| crystal | symmetry | case | theory | remark | result | experiment |
|---|---|---|---|---|---|---|
| SnPbSSe | Pm, monoclinic | - | rev-vdW-DF2 | - | length of lattice vector a 4.366 Å; b 4.196 Å; cell parameter along the c axis 11.72 Å; D_calc 6.759 g cm⁻³; mean nearest-neighbor separation 2.737 Å; conventional-cell β 90.38 deg | - |
| ordered In0.5Ga0.5Se0.75Te0.25 | R3m, rhombohedral | - | r2SCAN+D3(BJ) | - | electron band mass 0.08 mₑ | - |
| Co3Ni4Fe | P2/m, monoclinic | - | SevenNet-0 (machine-learned potential) | - | wavenumber of the lowest-lying optical phonon at the Brillouin zone centre (negative if imaginary) 125.2 cm⁻¹ | - |
| CoAl5 | R-3c | - | LDA | - | wavenumber of the lowest-lying optical phonon at the Brillouin zone centre (negative if imaginary) -94.69 cm⁻¹ | - |
| Cs2Pb2ClBr5 | Fmm2 | - | rev-vdW-DF2 | doubtful: it includes the strain energy of another functional's geometry | formation energy -1.56 eV/atom | - |
| Zr2TiN3 | Immm, orthorhombic | - | GGA-PBEsol | - | length of lattice vector a 3.148 Å; b 4.464 Å; cell parameter along the c axis 9.434 Å; D_calc 6.821 g cm⁻³; mean nearest-neighbor separation 2.198 Å | - |
| Heusler MnNi2Sb | - | - | rSCAN | - | magnetization M 1.07 Bohr magnetons per atom | saturation moment per atom = 0.925 μB (low-temperature magnetization) |
| ordered In0.75Ga0.25P | P-43m, cubic | -3% biaxial strain in the (001) plane | GGA-PBEsol | - | electron band mass 0.07 mₑ | - |